First-principles data

Formula; Symmetry; System; Method; Remark; Result; expt.
Mn6CrTi5; Immm; -3% uniaxial strain parallel to [010]; DFT-r2SCAN; -; "unit-cell parameter a 4.186 Å; unit-cell parameter b 5.693 Å; c lattice constant 12.49 Å; theoretical density 6.926 g cm⁻³; mean nearest-neighbour (NN) spacing 2.483 Å; minimum first-shell coordination distance d_min of Ti 2.488 Å"; -
MoSi3C4; Pmm2; chemically ordered, Pmm2; DFT-r2SCAN; -; "unit-cell parameter a 3.052 Å; unit-cell parameter b 6.365 Å; c lattice constant 4.532 Å; theoretical density 4.305 g cm⁻³; mean nearest-neighbour (NN) spacing 1.895 Å"; -
In4NPSb2; R3m; -; DFT-r2SCAN; -; "unit-cell parameter a 4.235 Å; c lattice constant 42.44 Å; theoretical density 5.650 g cm⁻³; mean nearest-neighbour (NN) spacing 2.509 Å; minimum first-shell coordination distance d_min of N 2.161 Å; largest N–ligand distance in the first coordination shell 2.161 Å"; -
Mg2Cd3Te5; R3m; +2.4% biaxial strain parallel to (0001); DFT-r2SCAN; -; "unit-cell parameter a 4.723 Å; c lattice constant 55.34 Å; theoretical density 4.771 g cm⁻³; mean nearest-neighbour (NN) spacing 2.829 Å; minimum first-shell coordination distance d_min of Te 2.797 Å; largest Te–ligand distance in the first coordination shell 2.869 Å"; -
Pt3Ni3Ge4; Cm; at 10 GPa; DFT-r2SCAN; -; "unit-cell parameter a 11.69 Å; unit-cell parameter b 3.258 Å; c lattice constant 7.256 Å; theoretical density 12.64 g cm⁻³; mean nearest-neighbour (NN) spacing 2.400 Å; minimum first-shell coordination distance d_min of Pt 2.413 Å"; -
NiCuAl2; Imm2; +3% biaxial strain in the (001) plane; DFT-r2SCAN; -; "unit-cell parameter a 2.828 Å; unit-cell parameter b 8.038 Å; c lattice constant 4.610 Å; theoretical density 5.584 g cm⁻³; mean nearest-neighbour (NN) spacing 2.524 Å; minimum first-shell coordination distance d_min of Al 2.519 Å"; -
Hf3Ta3Si4; Amm2; -2% uniaxial strain along [100]; DFT-r2SCAN; -; "unit-cell parameter a 3.568 Å; unit-cell parameter b 9.646 Å; c lattice constant 9.594 Å; theoretical density 11.97 g cm⁻³; mean nearest-neighbour (NN) spacing 2.550 Å; minimum first-shell coordination distance d_min of Ta 2.603 Å"; -
C5FeO5; C2/c; -; r2SCAN+D3(BJ); -; "unit-cell parameter a 11.52 Å; unit-cell parameter b 6.652 Å; c lattice constant 9.097 Å; theoretical density 1.966 g cm⁻³; mean nearest-neighbour (NN) spacing 1.201 Å; lattice angle β of the conventional cell 108.3 °"; a = 11.71, b = 6.8, c = 9.28 Å (X-ray diffraction, on the paper's own axes)
P; Pa-3; -; r2SCAN+D3(BJ); -; "unit-cell parameter a 6.543 Å; theoretical density 1.469 g cm⁻³; mean nearest-neighbour (NN) spacing 1.891 Å; minimum first-shell coordination distance d_min of P 1.891 Å; largest P–ligand distance in the first coordination shell 1.891 Å"; P (molecular P4): density 1.82 g/cm³
Ga2BeTe4; I-4; -; DFT-HSE06; -; "unit-cell parameter a 5.840 Å; c lattice constant 11.78 Å; theoretical density 5.449 g cm⁻³; mean nearest-neighbour (NN) spacing 2.515 Å; minimum first-shell coordination distance d_min of Ga 2.635 Å; largest Ga–ligand distance in the first coordination shell 2.644 Å"; -
Ga2Pd5Sr; Immm; +1.2% biaxial strain parallel to (100); DFT-r2SCAN; -; "unit-cell parameter a 3.934 Å; unit-cell parameter b 7.162 Å; c lattice constant 10.26 Å; theoretical density 8.726 g cm⁻³; mean nearest-neighbour (NN) spacing 2.570 Å; minimum first-shell coordination distance d_min of Sr 3.305 Å"; -
Al4CdAs2P2S; Pm; -; DFT-HSE06; -; "unit-cell parameter a 6.864 Å; unit-cell parameter b 3.964 Å; c lattice constant 16.50 Å; theoretical density 3.467 g cm⁻³; mean nearest-neighbour (NN) spacing 2.389 Å; lattice angle β of the conventional cell 97.98 °"; -
Al2Co3Si; P4/mmm; ferromagnetic configuration; DFT-PBEsol; -; "unit-cell parameter a 2.787 Å; c lattice constant 8.480 Å; theoretical density 6.526 g cm⁻³; mean nearest-neighbour (NN) spacing 2.395 Å"; -
Zr6Si2BC; C2/m; -; DFT-r2SCAN; -; "unit-cell parameter a 11.14 Å; unit-cell parameter b 3.545 Å; c lattice constant 8.953 Å; theoretical density 5.883 g cm⁻³; mean nearest-neighbour (NN) spacing 2.427 Å; lattice angle β of the conventional cell 90.17 °"; -
HgAg2Yb3Ge3; Amm2; -; DFT-r2SCAN; -; "unit-cell parameter a 4.270 Å; unit-cell parameter b 12.34 Å; c lattice constant 7.206 Å; theoretical density 10.09 g cm⁻³; mean nearest-neighbour (NN) spacing 2.814 Å"; -
Ni8MoV; P4/m; -; DFT-r2SCAN; -; "unit-cell parameter a 5.631 Å; c lattice constant 3.486 Å; theoretical density 9.259 g cm⁻³; mean nearest-neighbour (NN) spacing 2.474 Å; minimum first-shell coordination distance d_min of Ni 2.469 Å; largest Ni–ligand distance in the first coordination shell 2.549 Å"; -
triclinic magnesium pyrovanadate; -; -; DFT-PBEsol; -; "unit-cell parameter a 4.943 Å; unit-cell parameter b 5.412 Å; c lattice constant 10.55 Å; theoretical density 3.287 g cm⁻³; mean nearest-neighbour (NN) spacing 1.762 Å"; a = 4.93, b = 5.42, c = 10.679 Å (triclinic, powder XRD, on the paper's own axes), density 3.26 g/cm³ (triclinic, calculated from X-ray cell)
Co5Y2P2; P4/mmm; -1.5% biaxial strain parallel to (001); DFT-PBEsol; -; "unit-cell parameter a 3.778 Å; c lattice constant 8.396 Å; theoretical density 7.405 g cm⁻³; mean nearest-neighbour (NN) spacing 2.337 Å; minimum first-shell coordination distance d_min of P 2.125 Å; largest P–ligand distance in the first coordination shell 2.125 Å"; -
BaSrCrSnO6; F-43m; -; DFT-r2SCAN; -; "unit-cell parameter a 7.983 Å; theoretical density 6.419 g cm⁻³; mean nearest-neighbour (NN) spacing 2.126 Å"; -
W3TaSe8; Pmm2; +1.6% biaxial strain parallel to (010); r2SCAN+D3(BJ); -; "unit-cell parameter a 3.393 Å; unit-cell parameter b 12.88 Å; c lattice constant 5.879 Å; theoretical density 8.819 g cm⁻³; mean nearest-neighbour (NN) spacing 2.550 Å; minimum first-shell coordination distance d_min of W 2.543 Å"; -
Co6Mg3Al2Si; Immm; at 1.5 GPa; DFT-r2SCAN; -; "unit-cell parameter a 4.043 Å; unit-cell parameter b 5.721 Å; c lattice constant 12.12 Å; theoretical density 6.025 g cm⁻³; mean nearest-neighbour (NN) spacing 2.441 Å; minimum first-shell coordination distance d_min of Mg 2.454 Å"; -
Pt7Sb; Fm-3m; -; DFT-r2SCAN; -; "unit-cell parameter a 7.990 Å; theoretical density 19.37 g cm⁻³; mean nearest-neighbour (NN) spacing 2.825 Å"; -
C3H3BrO2; Cmc21; -; HSE06+D3; doubtful: two programs disagree under rVV10; unit-cell parameter a 6.429 Å; a = 6.309, b = 10.727, c = 6.391 Å (100 K, diffraction, on the paper's own axes)
Zn7HgSe7Te; P3m1; -2% uniaxial strain along [0001]; DFT-HSE06; -; "unit-cell parameter a 4.124 Å; c lattice constant 26.48 Å; theoretical density 5.700 g cm⁻³; mean nearest-neighbour (NN) spacing 2.475 Å; minimum first-shell coordination distance d_min of Zn 2.442 Å; largest Zn–ligand distance in the first coordination shell 2.631 Å"; -